PBE predicts that the hafnium tin oxide HfSnO₄ (P4̄m2) has a V/N of 12 A^3/atom.
SevenNet-0 (machine-learned potential) gives Li₂CaMgP₂O₈ (P3̄) a Voigt–Reuss–Hill shear modulus of 38.86 GPa, a Hill-averaged Young's modulus of 101.3 GPa, a C11 of 144.6 GPa, a C12 of 74.02 GPa, a C13 of 51.50 GPa and a C33 of 134.8 GPa.
r2SCAN predicts that BaSrHf2O6 (Fm-3m) (remark: doubtful: it includes the strain energy of another functional's geometry) has a ΔH_f of -3.7 eV/atom.
MACE-MPA-0 (machine-learned potential) gives cubic sodium tantalate (under 8 GPa pressure) a V/N of 12 A^3/atom. Experimentally, NaTaO3 (Pm-3m) at ambient pressure has a volume of 12.15 Å³/atom (diffraction).